BiCdO2Cl (P21/m): theory against experiment

Volume
- calculated, r2SCANh: 18.89 Å³/atom
- calculated, SCAN: 18.87 Å³/atom
- calculated, revTPSS: 19.03 Å³/atom
- calculated, PBE0: 19.46 Å³/atom
- calculated, GGA-PBEsol: 18.74 Å³/atom
- calculated, LDA: 17.84 Å³/atom
- calculated, OFR2: 18.68 Å³/atom
- calculated, r²SCAN: 19.02 Å³/atom
- calculated, PBE+D3: 19.7 Å³/atom
- calculated, GGA-PBE: 20.85 Å³/atom
- calculated, HSE: 19.57 Å³/atom
- calculated, LAK: 19.88 Å³/atom
- calculated, HSE06+D3: 18.22 Å³/atom
- calculated, optB86b-vdW: 18.99 Å³/atom
- lab: 18.65 Å³/atom (293 K, diffraction)